crystal & symmetry & case & method & remark & result & experimental value \\
\hline
orthorhombic NbMoB2 & Pmc21, orthorhombic & - & PET-OMat-S (machine-learned potential) & - & heat of formation -0.6 eV/atom & - \\
rhombohedral ScCuO2 & - & -2.4% uniaxial strain along [1-100] & rVV10 & - & V/N 13 Å³ per atom & unstrained ScCuO2 (R-3m): volume = 12.75 Å³/atom (diffraction) \\
cubic NSe2 & Im-3, cubic & - & r2SCAN+D3(BJ) & - & V/N 23 Å³ per atom & - \\
rhombohedral GeBi2Te4 & R-3m, rhombohedral & -0.75% uniaxial strain along [1-100] & r2SCAN+rVV10 & - & energy relative to the unstrained structure 0.342 meV per atom; uniaxial stress (+ tensile, − compressive) -0.440 GPa & - \\
tetragonal BeAg2SnSe4 & I-4, tetragonal & - & CAM-B3LYP & - & V/N 25 Å³ per atom & - \\
trigonal Be3Zn5S7Se & P3m1, trigonal & - & PBEsol & doubtful & mean κ_lat (T = 300 K) 13.57 W m-1 K-1 & - \\
monoclinic Zn7Se4S2Te & Cm, monoclinic & +5.4% shear strain between [001] and [010] & Stillinger-Weber (force field) & - & energy relative to the unstrained structure 8.085 meV per atom; σ_shear 2.116 GPa & - \\
orthorhombic VWAgPt & Pmmm, orthorhombic & - & revTPSS & - & heat of formation 0.2 eV/atom & - \\